* In6AlGa3P4As6 [Pm]: DFT-LDA (remark: doubtful: it includes the strain energy of another functional's geometry) energy of mixing from In3Ga2P2As3 and In3Al2P2As3 in the R3m structure -3.445 meV/atom
* Cu6Ru6NbIr3 [P3m1]: OFR2 (remark: doubtful: it includes the strain energy of another functional's geometry) energy of mixing from Cu3Ru3Ir2 and Cu3Ru3Nb2 in the P-3m1 structure 29.50 meV/atom
* BaSr2Zn4 [Immm], (100) surface, 11.0 Å slab: N12 (remark: doubtful: it includes the strain energy of another functional's geometry) surface energy 0.57 J/m²
* 1T-NbSe2 [P-3m1]: optB88-vdW density of states within about 0.4 eV of the Fermi level 0.553 states/eV per atom
* MgSc2Fe [P4/mmm]: r2SCAN+rVV10 (remark: doubtful) mean Fermi velocity 3.481 10⁵ m/s
* Sn5S6Se4 [P-3m1], neutral S vacancy (V_S) (site 1 of 3), calculated in a cell of 45 atoms: HSE06+D3(BJ) computed widest gap near the Fermi level 1.252 eV, computed gap between filled and empty levels 1.252 eV; vs measured: undoped SnS1.2Se0.8 (alloy, P-3m1): optical gap 1.71 eV (300 K, piezoreflectance)
* La2Ir3PdSi4 [P-4m2]: r2SCAN-L density of states within about 0.4 eV of the Fermi level 0.604 states/eV per atom
* Hg4S3Se [P3m1]: DFT (PBEsol) lattice constant a 4.199 Å, lattice constant c 27.46 Å
* HfTiCu [P4/nmm]: HSE06 hybrid DFT computed band gap 0.00 eV
* rock-salt cadmium sulfide [Fm-3m]: PET-OMat-S (machine-learned potential) volume 20.8 Å³ per atom; vs measured: CdS (F-43m): volume 24.81 Å³/atom (diffraction)
* RbScHgF6 [P312], O atom occupying a F lattice site (O_F), doped with 16.7% oxygen: HSE06 hybrid DFT (remark: doubtful: the result may have an error that comes from the set-up or the analysis) mean distance from the doped site to its nearest neighbour 2.061 Å
* Ga3AlAs4 [Cm]: r2SCAN meta-GGA lattice constant a 14.88 Å, lattice constant b 3.999 Å, lattice constant c 6.920 Å, β of the conventional cell 117.7 °
* LuBiO3 [Pnma], Ti atom occupying a Bi lattice site (Ti_Bi), doped with 12.5% titanium: r2SCAN meta-GGA net spin moment of the cell 1 μB, largest spin moment on one atom 0.154 μB
* ZrSe [P63/mmc]: PET-OMat-S (machine-learned potential) elastic constant C44 118.3 GPa, Poisson's ratio (Hill average) 0.216, longitudinal speed of sound in a polycrystal 5.784 km/s, transverse speed of sound in a polycrystal 3.482 km/s, elastic Debye temperature 422.5 K
* Sr3SiO [Imma]: DFT (PBEsol) bulk modulus 51 GPa
* InAlSe2 [P-1], (100) surface, 9.9 Å film: r2SCAN meta-GGA electron affinity 3.57 eV
* CaPbO3 (calcium metaplumbate) [Pnma]: MS0 (remark: doubtful: it includes the strain energy of another functional's geometry) formation energy -1.87 eV per atom
* InGa4AlAs6 [Pm]: HSE06 hybrid DFT computed widest gap near the Fermi level 1.176 eV, computed gap between filled and empty levels 1.176 eV
* Bi2Si3O9 [P63/m], V substituting for Bi, 1 in 4: PBEsol+DMFT largest lasting moment of a d shell in the paramagnet 1.964 μB, largest instantaneous moment of a d shell 2.135 μB
* MgRhZn [I4mm], Li atom occupying a Mg lattice site (Li_Mg), 1 out of 9: HISS density of states within about 0.4 eV of the Fermi level 0.197 states/eV per atom
* Ga8Sn [I4/mmm], (110) surface, 6.1 Å slab: HLE17 (remark: doubtful) density of states within about 0.2 eV of the Fermi level 0.412 states/eV per atom
* Cu4Mg2SiGeSe7S [Pm]: PET-OMAD-S+D3(BJ) (machine-learned potential) bulk modulus 71 GPa
* Al2O3 (alumina) [Pbcn], vanadium atom occupying an Al lattice site, 1 out of 16: HSE06 hybrid DFT lattice constant a 7.027 Å, lattice constant b 4.811 Å, lattice constant c 4.951 Å, mean distance from the doped site to its 6 nearest neighbours 2.001 Å, change in volume per atom 1.161 %
* Ca4LaSe5 [I4/mmm], (001) surface, 14.8 Å slab: HSE06 hybrid DFT work function 2.45 eV
* RuCo2Ni2 [C2/m], (100) surface, 10.8 Å film: DFT (PBEsol) work function 5.01 eV
* Cu2ZnGeTe4 [I-42m], P atom occupying a Ge lattice site (P_Ge), 1 out of 4: r2SCAN meta-GGA lattice constant a 6.038 Å, lattice constant c 11.92 Å, mean distance from the doped site to its 4 nearest neighbours 2.634 Å, change in volume per atom -0.174 %
* Ag2TeCl6 [R-3], atomically thin sheet, number of layers: 1: rev-vdW-DF2 ionization energy 7.04 eV
* FeCo2 [C2/m], (110) surface, 13.6 Å slab: HSEsol density of states within about 0.2 eV of the Fermi level 0.341 states/eV per atom, spin polarisation near the Fermi level -15.34 %, largest spin moment on one atom 3.343 μB
* SrCuGe [P4/nmm], Ni atom occupying a Cu lattice site (Ni_Cu), 1 out of 8: HSE06 hybrid DFT density of states within about 0.4 eV of the Fermi level 0.435 states/eV per atom
* chalcopyrite LiGaTe2 [I-42d]: r2SCAN+D3(BJ) (remark: doubtful: it includes the strain energy of another functional's geometry) formation energy -0.73 eV per atom
* TaTi4Tl3 [Cmmm]: r2SCAN meta-GGA (remark: doubtful: it includes the strain energy of another functional's geometry) formation energy 0.04 eV per atom
* Pd4Pt4Si3Ge [I4mm]: r2SCAN meta-GGA formation energy -0.61 eV per atom